First-principles data

## SrNi2(AsO4)2 in R-3, (0001) facet
r2SCAN+U results
ionization potential: 5.78 eV

## CaAgSb in Pnma, (210) facet
r2SCAN+rVV10 results
ionization potential: 4.25 eV

## slaked lime-II, (110) facet
r2SCAN+rVV10 results
ionization potential: 5.12 eV

## CA2 (CaAl4O7) in C2/c, (100) facet
r2SCAN meta-GGA results
ionization potential: 7.29 eV

## yttrium pyrosilicate (Y2Si2O7) in P2_1/m, (001) facet
r2SCAN meta-GGA results
ionization potential: 7.52 eV

## PbBi6Te10 in R-3m, (0001) surface
r2SCAN+rVV10 results
ionization potential: 5.26 eV

## Ca2P2Se6 in P2_1/c, (011) facet
r2SCAN meta-GGA results
ionization potential: 5.81 eV

## Ca2TeO5 in C2/c, (11-2) surface
r2SCAN meta-GGA results
ionization potential: 6.53 eV

## cubic boron arsenide in F-43m, (110) facet
DFT (PBEsol) results
ionization potential: 5.10 eV

## cubic BaF2 in Fm-3m, (111) surface
r2SCAN+rVV10 results
ionization potential: 7.67 eV

## orthorhombic antimony triselenide, (100) facet
r2SCAN+rVV10 results
ionization potential: 5.33 eV
measured: ionisation energy 5.13 eV (orthorhombic, Pbnm setting, (100) face, XPS valence band edge and secondary electron cut-off)

## α-gallium(III) oxide, (0001) facet
r2SCAN meta-GGA results
ionization potential: 6.99 eV

## Cs3OBr in P6_3/mmc, (10-10) facet
r2SCAN+rVV10 results
ionization potential: 2.93 eV

## Cu2HgGeTe2Se2 in C2, (100) surface
r2SCAN+rVV10 results
ionization potential: 4.86 eV

## CsNa3P4O12·4H2O in Imm2, (010) facet
r2SCAN+rVV10 results
ionization potential: 7.50 eV

## Ba2AgO3 in Immm, (110) surface
r2SCAN meta-GGA results
ionization potential: 3.89 eV